Simulation summary

Crystal  Space group  Case  Functional  Remark  Result  expt.
PdCuAg6  Fmmm  -  EAM (force field)  -  volume per atom 16 Å3/atom  -
RbK2OCl  P4/mbm  -  optB88-vdW  -  single-crystal elastic constant C44 10.58 GPa; νH 0.272; longitudinal wave speed cL in a polycrystal 3.886 km/s; transverse acoustic velocity vT in polycrystalline form 2.175 km/s; Debye temperature ΘD from the average sound velocity 238.6 K  -
HP2-SiS2  P2_1/c  Ru_Si center (site 1 of 3), 1 in 12  DFT-PBEsol  -  substitutional energy 2.6 eV  -
ZrI4  C2/c  neutral v_I center (site 3 of 4), 40-atom cell  HSE06+D3(BJ)  -  theoretical widest band gap in the vicinity of the Fermi level 1.408 eV; theoretical energy of the lowest unoccupied state relative to the highest occupied state 1.016 eV; total magnetic moment per cell 1 μ_B; maximum site-projected spin moment 0.353 μ_B  -
Nb6GaGe  Pm-3  -  DFT (r2SCAN)  -  volume per atom 17 Å3/atom  -
TiTaAl  -  (10-10) surface slab, about 8 Å thick, with In for the outermost Al  hybrid DFT (HSE06)  -  E_vac − EF 4.1 eV  -
Fe2O3  R-3c  F_O center, 16.7% F  hybrid DFT (HSE06)  -  maximum site-projected spin moment 4.089 μ_B  -
TaNbPd  P4/nmm  -  DFT (r2SCAN)  -  unit cell dimension a 3.289 Å; lattice constant c 9.384 Å  -
SrCa4Bi2O2  Pmm2  -  DFT-PBEsol  -  effective mass of electrons 0.15 m0  -
CuAlSe2  R3m  -  r2SCAN+rVV10  -  volume per atom 22 Å3/atom  CuAlSe2 (I-42d): volume 21.54 Å³/atom (diffraction)
CsNa2CuS2  I4/mmm  (100) surface, 9.9 Å film  hybrid DFT (HSE06)  -  ionization energy 4.3 eV  -
La5Ni5Cu2  C2/m  Ca_La center (11-fold site), 1 in 15  DFT (r2SCAN)  -  density of electronic states g(E) within roughly 0.4 eV on either side of the Fermi level 0.656 states/eV per atom  -
TbB12  Fm-3m  (001) surface, 7.4 Å film  DFT (r2SCAN)  -  total magnetic moment per atom 0.6 μB per atom  -
orthorhombic KCNS  -  (010) surface, 9.9 Å film  HSE06@PBE  -  theoretical smallest direct gap 5.306 eV  -
PuRuB4  Cmmm  -  DFT (LDA)  not the ground state  density of electronic states g(E) within roughly 0.4 eV on either side of the Fermi level 0.921 states/eV per atom; spin polarization near the Fermi level 69.35 %; maximum site-projected spin moment 4.074 μ_B  -
BaAl2Ti2O8  P-3  neutral Ti_Al center, 26-atom cell  DFT (r2SCAN)  -  total magnetic moment per cell 1 μ_B; maximum site-projected spin moment 0.330 μ_B  -